DFT results

formula & space group & system & theory & result & experiment \\
\hline
C40 chromium disilicide & - & +2.4% uniaxial strain along [0001] & PET-MAD-S 1.6 (machine-learned potential) & volume 12 Å³/atom & unstrained CrSi2 (P6422): volume 12.02 Å³/atom (diffraction) \\
Ge9Si & I-4m2 & - & DFT-LDA & formation energy 0.0 eV/atom & - \\
ZrY2O5 & C2/c & +2.25% biaxial strain in the (001) plane & DFT (PBEsol) & volume 14 Å³/atom & - \\
WSSe & R3m & at 2 GPa & GLLB-SC & theoretical band gap 1.1 eV & WSSe (R3m): optical gap 1.77 eV (film, 1 layer, 295 K, micro-photoluminescence peak) \\